First-principles data

We ran DFT-r2SCAN on TaNb3W4Mo4 (Cm) (+3% uniaxial strain along [100]) (remark: doubtful: the k-mesh, or the interpolation on it, may be too coarse) and found that its mean density of states in a window of roughly ±0.4 eV centred on EF is 0.543 states/eV per atom.
When Cr5FeSe3Te3 (P3m1, #156) ((0001)-plane biaxial strain: -1.5%) is calculated with DFT-PBE, the mean density of states in a window of roughly ±0.4 eV centred on EF is 0.709 states/eV per atom, the DOS spin polarization near EF is 22.24 % and the largest atomic spin magnetic moment is 2.977 μB.
We ran rSCAN on CsYCdSe3 (Cmcm, #63) ((010)-plane biaxial strain: +2%) and found that its calculated bandgap is 2.55 eV. Experiment gives CsYCdSe3 (Cmcm) an optical gap of 2.54 eV (for light along the 11.1 Å axis, at an unstated temperature, by optical absorption, on a single crystal).
We ran DFT (LDA) on FeSi (P63/mmc, #194) (atoms initially in the NiAs-type arrangement) (remark: doubtful) and found that its largest atomic spin magnetic moment is 0.081 μB.
We ran DFT-PBEsol on Zr4CN3 (R-3m, #166) ((10-10) in-plane biaxial strain of +1.5%, no out-of-plane cell relaxation) and found that its mean nearest-neighbour distance is 2.294 Å, its minimum first-shell coordination distance d_min of C is 2.301 Å and its maximum first-shell C–neighbour separation r_max is 2.315 Å.
We ran SevenNet-0 (machine-learned potential) on SnSi3 (P-4m2) (+2% biaxial strain in the (110) plane, other dimensions held) (remark: without LO-TO splitting) and found that its ω_max(Γ) is 398 cm-1.
When alpha-Ga2O3 (R-3c, #167) (uniaxially strained by -1.2% along [0001]) is calculated with HSE06@PBE, the calculated bandgap is 4.00 eV. In experiments on unstrained Ga2O3 (α, corundum, R-3c), the band gap is 5.1 eV.
We ran PBE+D3(BJ) on Bi3Se4 (R-3m, #166) (uniaxially strained by -0.8% along [11-20]) and found that its mean density of states in a window of roughly ±0.2 eV centred on EF is 0.392 states/eV per atom, its strain energy per atom is -0.075 meV/atom and its uniaxial normal stress (compression negative) is 0.067 GPa.
We ran DFT-PBE on YPbPTe (P4/mmm, #123) and found that its mass density is 6.526 g cm⁻³, its mean nearest-neighbour distance is 3.060 Å, its lattice parameter a is 4.327 Å, its length of lattice vector c is 6.180 Å and its ⟨d⟩ from the Te site to its 6 NNs is 3.070 Å.
When Cd2InAl3O8 (Cm) (+1.5% biaxial strain in the (001) plane) is calculated with DFT-PBEsol, the me* is 0.25 m0.
We ran WC on HfNbTi2O8 (Cmm2, #35) and found that its largest atomic spin magnetic moment is 0.204 μB.
When MgZnSe2 (R-3m, #166) is calculated with DFT (LDA) (remark: doubtful: the cell is unstable against strain in DFT), the incompressibility is 78 GPa.
When TiSi2C3 (P3m1, #156) (at a pressure of 15 GPa) is calculated with DFT (LDA), the mean density of states in a window of roughly ±0.2 eV centred on EF is 0.317 states/eV per atom.
We ran r2SCAN+SOC on MoRu2Al (Fm-3m) and found that its calculated bandgap is 0.00 eV.
We ran DFT-r2SCAN on InGa3PSb3 (R3m, #160) (constrained to the InGa3AsSb3 lattice) (remark: doubtful) and found that its mean density of states in a window of roughly ±0.2 eV centred on EF is 0.015 states/eV per atom.
When ScAlO3 (R32, #155) ((11-20)-plane biaxial strain: -0.75%) is calculated with DFT-PBEsol (remark: doubtful), the me* is 1.75 m0.
We ran r2SCAN+D4 on EuTe (Fm-3m, #225) (remark: doubtful) and found that its mean density of states in a window of roughly ±0.2 eV centred on EF is 0.462 states/eV per atom and its DOS spin polarization near EF is 86.92 %.
We ran DFT-PBE on TaNbP2 (Pmm2, #25) ((001) in-plane biaxial strain of -3%, no out-of-plane cell relaxation) (remark: doubtful) and found that its mean density of states in a window of roughly ±0.2 eV centred on EF is 0.104 states/eV per atom.
We ran DFT-PBE on Sn2BiTaO6 (I4/m, #87) and found that its orientationally averaged effective hole mass (harmonic average) is 0.459 m0.
We ran SevenNet-l3i5 (machine-learned potential) on NiAs-type CrSb (at a pressure of 2.5 GPa) and found that its volume per atom is 19.9 A^3/atom. In experiments on CrSb (P63/mmc) at ambient pressure, the volume is 19.88 Å³/atom (diffraction).
We ran DFT-PBE on NiAgGa2 (Amm2, #38) and found that its mass density is 7.348 g cm⁻³, its mean nearest-neighbour distance is 2.516 Å, its lattice parameter a is 4.038 Å, its unit-cell parameter b is 2.702 Å, its length of lattice vector c is 12.68 Å and its ⟨d⟩ from the Ni site to its 8 NNs is 2.517 Å.
We ran DFT-PBE on CuCo3 (P-6m2, #187) (strained +2.25% in shear between [1-100] and [0001]) and found that its mean nearest-neighbour distance is 2.457 Å, its minimum first-shell coordination distance d_min of Cu is 2.499 Å and its maximum first-shell Cu–neighbour separation r_max is 2.610 Å.
When a two-dimensional crystal of In3GaSe3S is calculated with DFT-r2SCAN (remark: doubtful), the conduction band minimum below the vacuum level is 4.29 eV.
We ran DFT-PBEsol on a two-dimensional crystal of GeMoTe3 and found that its mean nearest-neighbour distance is 2.603 Å, its vertical distance between the top and bottom atoms is 3.513 Å, its lattice parameter a is 6.867 Å and its ⟨d⟩ from the Mo site to its 6 NNs is 2.793 Å.